Simulation summary

NiZnNI (R3m) / SevenNet-0 (machine-learned potential) / elastic constant C11 45.92 GPa / elastic constant C12 71.77 GPa / elastic constant C13 9.24 GPa / elastic constant C33 54.68 GPa / elastic constant C44 3.71 GPa
Mg$_{7}$Se$_{2}$Te$_{5}$ (R3m, no. 160) / PET-OMat-S (machine-learned potential) / lowest optical phonon at the zone centre (negative if imaginary) 19.88 cm⁻¹
Ag$_{2}$CuSn (Pmm2, no. 25) / GGA-PBEsol / lattice constant a 4.594 Å / lattice constant b 5.900 Å / lattice constant c 4.964 Å / density 9.825 g/cm³ / mean distance to the nearest neighbour 2.816 Å / shortest distance from Sn to its first shell of neighbours 2.808 Å
Sc$_{2}$GaAl$_{3}$N$_{6}$ (Cm, no. 8), [001] axis strained uniaxially by -1% / LDA / mean electron effective mass 0.30 m_e
Cu$_{2}$ScGaO$_{4}$ (P$\bar{3}$m1, no. 164) / GGA-PBE / formation energy -1.81 eV/atom
Zn$_{2}$Al$_{2}$O$_{5}$ (P6$_{3}$/mmc, no. 194), -2% (10$\bar{1}$0) biaxial strain / GGA-PBEsol / lattice constant c 21.87 Å / density 4.861 g/cm³ / mean distance to the nearest neighbour 1.896 Å / shortest distance from Zn to its first shell of neighbours 1.926 Å / longest distance from Zn to its first shell of neighbours 1.943 Å / strain normal to the (10-10) plane 2.260 %
CoPt$_{2}$NiSi$_{4}$ (Pm, no. 6), [001] axis strained uniaxially by -2% / GGA-PBEsol / lattice constant a 5.332 Å / lattice constant b 3.433 Å / lattice constant c 5.722 Å / density 9.831 g/cm³ / mean distance to the nearest neighbour 2.298 Å / shortest distance from Co to its first shell of neighbours 2.254 Å
B$_{4}$SbP$_{3}$ (P$\bar{4}$3m, no. 215), (110) in-plane biaxial strain of +3%, no out-of-plane cell relaxation / HSE06@PBE / theoretical band gap 1.39 eV
ordered BaSi$_{0.5}$Ge$_{0.5}$F$_{6}$ (C2/m, no. 12) / optB86b-vdW (remark: doubtful: it includes the strain energy of another functional's geometry) / formation energy -3.44 eV/atom
W$_{2}$VS$_{4}$Se$_{2}$, 2D form / GGA-PBE (remark: doubtful: it includes the strain energy of another functional's geometry) / formation energy -0.73 eV/atom
ZnTe (P6$_{4}$22, no. 181), +2.25% (0001) biaxial strain / LDA (remark: without LO-TO splitting) / highest zone-center phonon frequency 201 cm-1; vs measured: unstrained ZnTe (zinc blende, F-43m): highest zone-centre phonon 177 cm⁻¹ (single crystal, 300 K, off-resonance Raman)
GaInAlN$_{3}$ (Imm2, no. 44) / LDA / theoretical band gap 1.07 eV
HfZrSnSe6 (P3m1) / revPBE / hole mass (harmonic mean over directions) 0.276 m_e
TiW$_{3}$ (P2/m, no. 10), under uniaxial strain of +1.5% in the [001] direction, other dimensions fixed / PET-MAD-S 1.6 (machine-learned potential) / energy relative to the unstrained cell 3.648 meV/atom / uniaxial stress, positive in tension 4.835 GPa
cubic perovskite PbTiO$_{3}$ / GGA-PBE / bulk modulus 172 GPa; vs measured: PbTiO3 (tetragonal perovskite, P4mm): bulk modulus 88 GPa (single crystal, Brillouin light scattering)
MnFeNi$_{6}$ (P4/mmm, no. 123) / LDA / density of states within about 0.2 eV of the Fermi level 0.893 states/eV per atom / spin polarisation near the Fermi level -17.19 % / largest spin moment on one atom 2.950 μB
GaBNP (P3m1) / r²SCAN+rVV10 / volume 13.2 Å³/atom
Ba$_{2}$OS (R$\bar{3}$m, no. 166), -1% (0001) biaxial strain / PBE+D3(BJ) / energy relative to the unstrained cell 1.658 meV/atom / mean in-plane stress, positive in tension -1.003 GPa
Cu$_{3}$Al$_{2}$ (C2/m, no. 12), +0.5% (001) biaxial strain / RPBE / theoretical band gap 0.00 eV; vs measured: unstrained Cu3Al2 (δ): band gap 0 eV (metallic, no gap)
Mn$_{2}$FeZnC (P4/mmm, no. 123), [001] axis strained uniaxially by -0.8% / GGA-PBE / density of states within about 0.2 eV of the Fermi level 0.709 states/eV per atom / spin polarisation near the Fermi level -66.52 % / largest spin moment on one atom 2.416 μB / energy relative to the unstrained cell 0.615 meV/atom / uniaxial stress, positive in tension -2.387 GPa
TaHfC (P3m1, no. 156) / GGA-PBE / density of states within about 0.2 eV of the Fermi level 0.948 states/eV per atom / mean Fermi velocity 2.953 10⁵ m/s
Fe$_{2}$IrPd (P4/mmm, no. 123) / revPBE (remark: doubtful: the average over energy may be far from the value at the Fermi level itself, and can even change the other way) / density of states within about 0.4 eV of the Fermi level 0.763 states/eV per atom
WC-type NbN (P$\bar{6}$m2, no. 187) / GGA-PBE / elastic constant C33 761.9 GPa / elastic constant C44 213.9 GPa / Poisson's ratio (Hill average) 0.223 / longitudinal speed of sound in a polycrystal 8.587 km/s / transverse speed of sound in a polycrystal 5.129 km/s / elastic Debye temperature 761.2 K; vs measured: NbN (hexagonal epsilon-NbN, P63/mmc): Poisson's ratio 0.272 (ceramic, 300 K, ultrasonic interferometry), longitudinal speed of sound 8.77 km/s (ceramic, 300 K, ultrasonic interferometry), transverse speed of sound 4.91 km/s (ceramic, 300 K, ultrasonic interferometry), Debye temperature 738 K (ceramic, 300 K, from elastic constants, ultrasonic interferometry)
SrZrN$_{2}$ (R$\bar{3}$m, no. 166), -2.4% (0001) biaxial strain / PET-MAD-S 1.6 (machine-learned potential) / volume 14.0 Å³/atom
argutite (GeO$_{2}$) / WC (remark: doubtful: it includes the strain energy of another functional's geometry) / formation energy -1.71 eV/atom; vs measured: formation enthalpy -580 kJ/mol (α, tetragonal)
ordered Cs$_{0.5}$Li$_{1.5}$S (P$\bar{3}$m1, no. 164) / MS2 / elastic Debye temperature 153.3 K
HfSnSi$_{2}$O$_{8}$ (Immm, no. 71) / SevenNet-0 (machine-learned potential) / lowest optical phonon at the zone centre (negative if imaginary) 57.55 cm⁻¹
Y5AlAs6 (P-6m2) / AM05 (remark: doubtful: it includes the strain energy of another functional's geometry) / formation energy -1.01 eV/atom
Na$_{2}$H$_{2}$SbCl (Pm, no. 6), under 3 GPa / GGA-PBE (remark: doubtful) / hole mass (harmonic mean over directions) 0.756 m_e
ordered Hf$_{0.25}$Zr$_{0.75}$C (Pm$\bar{3}$m, no. 221), [111] axis strained uniaxially by +1% / LAK / density of states within about 0.2 eV of the Fermi level 0.096 states/eV per atom
Ti$_{5}$C$_{2}$N$_{3}$ (R$\bar{3}$m, no. 166) / GGA-PBE / formation energy -1.43 eV/atom
Mg$_{2}$ZnO$_{3}$ (C2/m, no. 12), (001) in-plane biaxial strain of +1.5%, no out-of-plane cell relaxation / GGA-PBEsol / theoretical smallest direct gap 2.847 eV